DFT results

crystal, symmetry, method, remark, result, experiment
monoclinic Li2CoBr2Cl2, "Pm, monoclinic", r2SCAN+rVV10, -, "maximum local magnetic moment 2.59 μ_B; net magnetization 0.00 T; lowest energy among non-FM spin configurations, referenced to FM -18 meV per magnetic atom", -
tetragonal BaMn2P2, "I4/mmm, tetragonal", r2SCAN+rVV10, -, "maximum local magnetic moment 3.66 μ_B; net magnetization 0.00 T; lowest energy among non-FM spin configurations, referenced to FM -529.9 meV per magnetic atom", "ordered moment 4.2 μB (ThCr2Si2-type tetragonal, powder, for Mn, neutron diffraction)"
orthorhombic Mn2CoGe2, "Pmma, orthorhombic", r²SCAN, -, "maximum local magnetic moment 3.57 μ_B; net magnetization 1.25 T; magnitude of the spin polarization at the Fermi level 13 %; lowest energy among non-FM spin configurations, referenced to FM 40 meV per magnetic atom", -
tetragonal HfNi12Ga3, "P4/mmm, tetragonal", r²SCAN, the magnetic order is undecided, "maximum local magnetic moment 0.38 μ_B; net magnetization 0.17 T; magnitude of the spin polarization at the Fermi level 69 %; lowest energy among non-FM spin configurations, referenced to FM 1 meV per magnetic atom", -
tetragonal Rb2CoF6, "I4/mmm, tetragonal", r²SCAN, -, maximum local magnetic moment 0.81 μ_B; net magnetization 0.08 T, -
tetragonal ThMnBiN, "P4/nmm, tetragonal", r2SCAN+rVV10, -, "maximum local magnetic moment 4.13 μ_B; net magnetization 0.00 T; lowest energy among non-FM spin configurations, referenced to FM -313.3 meV per magnetic atom", -
NaCa2GdTe4, I4/mmm, r²SCAN, -, "maximum local magnetic moment 7.03 μ_B; net magnetization 0.00 T; lowest energy among non-FM spin configurations, referenced to FM -5 meV per magnetic atom", -
orthorhombic K2FeO3, "Cmcm, orthorhombic", r2SCAN+U, the magnetic order is undecided, "maximum local magnetic moment 3.13 μ_B; net magnetization 0.00 T; lowest energy among non-FM spin configurations, referenced to FM -0.5 meV per magnetic atom", -
rutile MnF2, -, r²SCAN, -, "maximum local magnetic moment 4.22 μ_B; net magnetization 0.00 T; lowest energy among non-FM spin configurations, referenced to FM -32 meV per magnetic atom", "ordered moment 5 μB (rutile, for Mn)"
L12 Fe3Ga, Pm-3m, r²SCAN, -, "maximum local magnetic moment 2.60 μ_B; net magnetization 1.75 T; magnitude of the spin polarization at the Fermi level 48 %; lowest energy among non-FM spin configurations, referenced to FM 154 meV per magnetic atom", "Fe3Ga (Fm-3m): ordered moment 1.5 μB (for Fe, 298 K, site A)"
cubic KCrVF6, "F-43m, cubic", GGA-PBE, -, "maximum local magnetic moment 2.23 μ_B; net magnetization 0.00 T; lowest energy among non-FM spin configurations, referenced to FM -89 meV per magnetic atom", -
monoclinic CuAs2O6, "C2/m, monoclinic", r²SCAN, -, "maximum local magnetic moment 0.73 μ_B; net magnetization 0.00 T; lowest energy among non-FM spin configurations, referenced to FM -12.3 meV per magnetic atom", -
Rb2NaIrO5, Fmm2, r²SCAN, -, "maximum local magnetic moment 0.59 μ_B; net magnetization 0.00 T; lowest energy among non-FM spin configurations, referenced to FM -15.7 meV per magnetic atom", -
cubic Sr2FeSiO6, "Fm-3m, cubic", PBE+U, -, "maximum local magnetic moment 3.92 μ_B; net magnetization 0.61 T; magnitude of the spin polarization at the Fermi level 83 %; lowest energy among non-FM spin configurations, referenced to FM 16 meV per magnetic atom", -
monoclinic FeIn2O5H, "C2/c, monoclinic", r2SCAN+rVV10, -, "maximum local magnetic moment 3.90 μ_B; net magnetization 0.00 T; lowest energy among non-FM spin configurations, referenced to FM -64 meV per magnetic atom", -
ThUPdPt5, P4/mmm, r2SCAN+rVV10, the magnetic order is undecided, maximum local magnetic moment 2.06 μ_B; net magnetization 0.19 T; magnitude of the spin polarization at the Fermi level 88 %, -